Computed values

Q: What does HISS give for monoclinic W3MoS4O4 in Pm?
A: The computed bandgap energy is 1.35 eV.

Q: What does DFT (LDA) give for tetragonal Sr2ScO3H in I4mm?
A: The computed bandgap energy is 4.04 eV.

Q: What does DFT-HSE06 give for hexagonal Sc4InN2S in P-6m2?
A: The computed bandgap energy is 0.00 eV.

Task: estimate the GW (G0W0@r2SCAN) result for orthorhombic calcium cadmium oxide Ca2CdO3 in Immm.
Answer: computed bandgap energy 3.64 eV

Measurements on unstrained BN (P-6m2) find an optical gap of 6.04 eV (deep-UV cryogenic micro-photoluminescence of the exciton).
Task: estimate the GFN1-xTB (tight binding) result for BN in P-6m2 (-4.5% uniaxial strain along [1-100], other dimensions held).
Answer: computed bandgap energy 4.13 eV

Task: estimate the DFT (LDA) result for rhombohedral rubidium tin bromide in R-3c.
Answer: computed bandgap energy 0.73 eV

Q: What does HSEsol give for tetragonal Pt-Cu-Ni compound Pt2Cu5Ni in I4/mmm (+2% biaxial strain in the (100) plane, other dimensions held)?
A: The computed bandgap energy is 0.00 eV.

Q: What does DFT-HSE06 give for TiAl2Si in I4/mmm (on the lattice of ZrAl2Si)?
A: The computed bandgap energy is 0.00 eV.

Experiment gives MoP (P-6m2) a band gap of 0 eV (a metal, no gap).
Task: estimate the AM05 result for hexagonal molybdenum phosphide in P-6m2.
Answer: computed bandgap energy 0.00 eV

Task: estimate the HISS result for rhombohedral InAl4SbAs4 in R3m.
Answer: computed bandgap energy 1.68 eV

Q: What does PBE0+SOC give for trigonal BeCd3STe3 in P3m1?
A: The computed bandgap energy is 1.60 eV.

Task: estimate the rVV10 result for rhombohedral Sc2SeTe2 in R-3m.
Answer: computed bandgap energy 0.21 eV

Task: estimate the HSEsol result for BaCaBi2O4I2 in Amm2 (+2% biaxial strain in the (001) plane).
Answer: computed bandgap energy 3.65 eV

Measurements on unstrained MgSe (zinc blende, F-43m) find a band gap of 4.05 eV (300 K).
Q: What does DFT-HSE06 give for wurtzite MgSe in P63mc (+1.5% biaxial strain in the (11-20) plane)?
A: The computed bandgap energy is 3.54 eV.

In the lab, unstrained AgAlS2 (chalcopyrite, I-42d) shows a band gap of 3.13 eV.
Task: estimate the DD-RSH-CAM result for trigonal silver aluminium sulfide in P3m1 (-0.75% biaxial strain in the (11-20) plane).
Answer: computed bandgap energy 2.99 eV

Q: What does r2SCAN+SOC give for trigonal Ni-Cu-Ag compound NiCu3Ag2 in P-3m1 (+2% uniaxial strain along [0001], other dimensions held)?
A: The computed bandgap energy is 0.00 eV.